Calculated properties

HSE run on TlNaO2 (R-3m) finished: net magnetization = 0.00 μ_B/atom
r²SCAN run on RuYSi (Pnma) finished: volume per atom = 17.9 Å³ per atom
r²SCAN run on Cu3NiSc2 (R-3m) finished: E_form = -0.28 eV atom⁻¹
r2SCAN+rVV10 run on lanthanum sulfochloride (LaSCl) (F-43m) finished: bulk modulus B = 66 GPa
r2SCAN+rVV10 run on In3Co(001) surface (P4_2/mnm), NM calculation finished: surface formation energy = 1.09 J/m²
r2SCAN+U run on MoPtO4 (I-4) finished: crystal density = 6.20 g/cm^3
r²SCAN run on In13Cd2Pt8LiCs (P4/nmm) finished: net magnetization = 0.00 μ_B/atom
r²SCAN run on Mo9Hf3N16 (P2/m) (remark: the magnetic order is undecided) finished: maximum magnetic moment on an individual atom = 0.95 Bohr magnetons, magnetization = 0.04 T, spin polarization ratio at the Fermi energy (absolute value) = 75 %
r²SCAN run on SnMn3Sb (C2/m) finished: crystal density = 7.02 g/cm^3, cohesive energy (E_coh) = 3.14 eV atom⁻¹, Fermi-level density of states = 0.468 per eV per atom
r²SCAN run on BiY3O6(001) surface (P-1) (remark: with the H2O split) finished: E_ads(H2O) = -1.07 eV
r²SCAN run on CaCu2O4 (P4/mnc) finished: G-modulus = 23 GPa, Young's modulus = 63 GPa
a Pourbaix diagram (r2SCAN, with tabulated energies of ions and oxides) run on Pd2K (Fd-3m), pH: 7 finished: ΔG_pbx (pH 7, 0 V) = 0.91 eV atom⁻¹, fraction of atoms, not counting oxygen and hydrogen, that pass into solution or the gas phase at pH 7 and a potential of 0 V = 33 %, volume of oxygen-bearing solid decomposition products relative to the original volume at 0 V and pH 7 = 0.0